Calculated properties

Q: What does PBE+U give for MnLi₄B₂O₆ (space group Pnnm, No. 58)?
A: The cell volume per atom is 9.6 A^3/atom.

Q: What does GGA-PBEsol give for Re₂GaCsO₆ (space group P4/mmm, No. 123) (strained +1.12% in shear between [100] and [001])?
A: The density of states N(E) averaged over approximately EF ± 0.2 eV is 0.567 states/eV per atom, the energy difference ΔE with respect to the unstrained lattice is 0.281 meV atom⁻¹ and the shear stress τ is 0.600 GPa.

Q: What does PBE+U give for CrLiNa₂F₆ (space group Fm-3m, No. 225)?
A: The maximum site-projected spin moment is 2.900 μB.

Task: estimate the r²SCAN result for InF₃ (indium(III) fluoride) (space group R-3c, No. 167) (remark: doubtful: two programs disagree under PBEsol).
Answer: harmonic average of the effective mass of holes over crystal directions 3.042 m0

Q: What does SevenNet-l3i5 (machine-learned potential) give for TaSiC2 (space group P-4m2) (remark: without LO-TO splitting)?
A: The maximum zone-center phonon frequency (no LO-TO splitting) is 724 1/cm.

Q: What does LAK give for AgNO₃ (silver(I) nitrate) (space group R3m, No. 160)?
A: The cell volume per atom is 12.4 A^3/atom.
Measurements on AgNO3 (Pbca) find a volume of 12.97 Å³/atom (diffraction).

Task: estimate the MACE-MPA-0 (machine-learned potential) result for C40 TiSi2 (space group P6222).
Answer: cell volume per atom 13.9 A^3/atom
Experimentally, TiSi2 (Fddd) has a volume of 14.14 Å³/atom (diffraction).

Q: What does MS2 give for a sheet of MoSe2?
A: The valence band maximum below the vacuum level is 5.48 eV.

Q: What does GLLB-SC give for ordered MoS₁.₅Se₀.₅ (space group P3m1, No. 156)?
A: The theoretical E_gap is 1.11 eV.
In experiments on MoS1.5Se0.5 (alloy, P63/mmc), the optical gap is 1.79 eV (1 layer, photoluminescence).

Q: What does GGA-PBEsol give for rutile-type iridium dioxide (uniaxial ε_[110] = -3%, ε⊥ = 0)?
A: The lowest Γ-point phonon frequency excluding acoustic modes (imaginary reported as negative) is 154.8 1/cm.

Task: estimate the DFT-LDA result for CuAgCl₂ (space group P3m1, No. 156) ((0001) biaxial strain, ε = +2.4%).
Answer: electron effective mass m* 0.18 m0

Q: What does HSE03 give for Cd₂BVO₆ (space group R3, No. 146)?
A: The theoretical E_gap is 3.37 eV.

Q: What does GGA-PBE give for Mo₃TaAs₄ (space group P-6m2, No. 187)?
A: The density of states N(E) averaged over approximately EF ± 0.2 eV is 0.412 states/eV per atom.

Q: What does EAM (force field) give for ZrCu (space group Cm, No. 8) (under biaxial strain of +2% in the (100) plane, other dimensions fixed) (remark: doubtful: it relaxed to a cell whose proportions differ from the given one's by over 8%)?
A: The energy difference ΔE with respect to the unstrained lattice is 11.18 meV atom⁻¹ and the average in-plane stress (tensile positive) is 4.881 GPa.

Task: estimate the GGA-PBEsol result for Al₂In₃BN₆ (space group P31m, No. 157).
Answer: electron effective mass m* 0.15 m0

Task: estimate the PBE+D3(BJ) result for ScAuH₄ (space group Cmmm, No. 65).
Answer: density ρ 7.401 g/cc, mean NN distance 1.727 Å, length of lattice vector a 4.692 Å, b 5.987 Å, lattice parameter c 3.929 Å and mean bond length between the Sc site and its 2 nearest neighbours 2.014 Å

Q: What does PET-MAD-S 1.6 (machine-learned potential) give for HgZnS2 (space group P63mc)?
A: The lowest Γ-point phonon frequency excluding acoustic modes (imaginary reported as negative) is 20.77 1/cm.

Task: estimate the r²SCAN result for Hg₂Pt (space group P4/mmm, No. 123) (uniaxial strain ∥ [110]: +1.5%).
Answer: length of lattice vector a 4.798 Å, lattice parameter c 2.951 Å, density ρ 14.58 g/cc, mean NN distance 2.816 Å, distance from platinum to the closest atom in its first coordination shell 2.816 Å and distance from Pt to its farthest first-shell neighbor 2.951 Å
In the lab, unstrained Hg2Pt (P4/mmm) shows a = 4.68, c = 2.91 Å. In the lab, unstrained Hg2Pt (Hg2Pt type, tetragonal, P4/mmm) shows a density of 15.6 g/cm³ (calculated from lattice parameters).

Task: estimate the GGA-PBEsol result for MoCr₂O₉ (space group P4/mmm, No. 123) (at 10 GPa).
Answer: length of lattice vector a 3.618 Å, lattice parameter c 10.76 Å, density ρ 4.054 g/cc, mean NN distance 1.786 Å, distance from molybdenum to the closest atom in its first coordination shell 1.809 Å and distance from Mo to its farthest first-shell neighbor 1.872 Å

Task: estimate the DFT-LDA result for ZrTi3O8 (space group C222) (+3% uniaxial strain along [001]).
Answer: theoretical E_gap 2.03 eV

Q: What does GGA-PBEsol give for Ba₂CsAsBr₂ (space group P-6m2, No. 187) ((0001) biaxial strain, ε = +0.75%)?
A: The theoretical E_gap is 1.07 eV.

Q: What does MEAM (force field) give for hexagonal Laves phase Fe₂Nb?
A: The cell volume per atom is 13.6 A^3/atom.

Q: What does GGA-PBE give for CaGaScN2 (space group R3m)?
A: The E_f is -1.04 eV per atom.

Q: What does r²SCAN+rVV10 give for 1T-titanium(IV) sulfide (space group P-3m1, No. 164)?
A: The theoretical E_gap is 0.15 eV.
As measured, it has a band gap of 0.3 eV (give or take 0.1, an indirect gap, at an unstated temperature, by angle-resolved photoemission, on a nearly stoichiometric sample).